First-principles data

r2SCAN meta-GGA gives La3Th3PaO13 (R3m) a volume of 15.0 Å3/atom. r2SCAN meta-GGA predicts that O6TeW (Imma) has a volume of 16.3 Å3/atom. r2SCAN+rVV10 gives At5GaMg (C2/m) a volume of 38.5 Å3/atom. r2SCAN meta-GGA predicts that MnP-type GePd has a volume of 16.1 Å3/atom. Experiment gives it a volume of 15.75 Å³/atom (diffraction). r2SCAN meta-GGA gives NZr3 (Cmmm) a volume of 18.2 Å3/atom. r2SCAN+rVV10 predicts that BeSe3Zn2 (Cmc2_1) has a volume of 20.5 Å3/atom. r2SCAN+rVV10 predicts that CrPS4 (C2/m) has a volume of 20.2 Å3/atom. Experiment gives CrPS4 (C2) a volume of 20.16 Å³/atom (diffraction). r2SCAN+rVV10 gives O10Rh3V2 (P4_2/mnm) a volume of 10.1 Å3/atom. r2SCAN meta-GGA predicts that Co2Ni6Si2V (Immm) has a volume of 11.1 Å3/atom. r2SCAN+rVV10 gives TeO2 (P21/c) a volume of 15.5 Å3/atom. In experiments on TeO2 (P41212), the volume is 14.70 Å³/atom (diffraction). r2SCAN meta-GGA gives CoHf2P4Sr (P2/m) a volume of 19.7 Å3/atom. r2SCAN+rVV10 gives Rb3S2Se (P-62m) a volume of 35.3 Å3/atom.